DFT results

We ran r2SCAN on AgRu [Pm-3m] (remark: doubtful: the cell is unstable against strain in DFT) and found that its C11 is 172.9 GPa, its C12 is 203.1 GPa and its C44 is 147.8 GPa.
We ran vdW-DF-cx on HfMoZr2Si4 [Pmmm] and found that its theoretical energy gap is 0.00 eV.
When Fe₂MgSr₃O₉ [P-3m1] (biaxially strained by -1.5% in the (0001) plane) is calculated with LAK, the conduction-band effective mass is 0.62 m_e.
We ran r2SCAN on Cs2HfBr5I [I4mm] (+1% biaxial strain in the (110) plane) (remark: doubtful) and found that its conduction-band effective mass is 1.58 m_e.
When UAg₂O₄ [Cmmm] is calculated with r2SCAN+D4 (remark: doubtful: it includes the strain energy of another functional's geometry), the formation energy per atom is -1.83 eV per atom.
When Ti3Ru [P4/mmm] is calculated with PET-OMat-S (machine-learned potential), the volume is 15.9 A^3/atom.
When indium pyrosilicate (In₂Si₂O₇) [P2₁/m] (under uniaxial strain of -0.75% in the [100] direction) is calculated with PBEsol, the volume is 11.8 A^3/atom. Experimentally, unstrained In2Si2O7 (C2/m) has a volume of 11.89 Å³/atom (300 K, diffraction).
We ran rSCAN on Ir3Ag4Cu [P2/m] and found that its density of electronic states g(E) within roughly 0.2 eV on either side of the Fermi level is 0.975 states/eV per atom.